DFT results

With HSE06, we obtain for Hg4Mg2SSe4Te [Cm, monoclinic] a computed smallest direct gap of 0.909 eV and a hole mass (harmonic mean over directions) of 0.237 m_e.

With HSE06, we obtain for ordered AlP0.5As0.5 [R-3m, rhombohedral] a computed smallest direct gap of 1.254 eV.

Calculations on CuPN2 [I-42d] (-2.4% uniaxial strain along [001]) with DD-PBE0 yield a computed smallest direct gap of 3.552 eV and a median energy of the optical transitions of 9.880 eV.

With revTPSS, we obtain for double perovskite La2NaO6Ta (+0.8% biaxial strain in the (100) plane) a computed smallest direct gap of 4.236 eV.

With r2SCAN, we obtain for GeSe2 [I-42d, tetragonal] (+2.4% biaxial strain in the (001) plane) a computed smallest direct gap of 2.259 eV. As measured, unstrained GeSe2 (P21/c) has a band gap of 2.5 eV (crystalline).

Calculations on Bi2Se2Te [R3m, rhombohedral] (+1% biaxial strain in the (0001) plane) with HSE06+D3 yield a computed smallest direct gap of 0.747 eV, an energy relative to the unstrained cell of 1.525 meV/atom and a mean in-plane stress, positive in tension of 0.801 GPa. As measured, unstrained Bi2Se2Te (alloy, R-3m) has a band gap of 0.25 eV (ARPES at 10-80 K).

Calculations on wurtzstannite Cu2GeHgS4 with PBEsol (remark: doubtful: the gap is so narrow that the bands may be crossed or inverted) yield a computed smallest direct gap of 0.086 eV. Measurements on Cu2GeHgS4 (Pmn21) find a band gap of 1.6 eV (high-temperature orthorhombic).

Calculations on BrSe2 [C2/m, monoclinic] with evGW0@r2SCAN yield a computed smallest direct gap of 1.734 eV.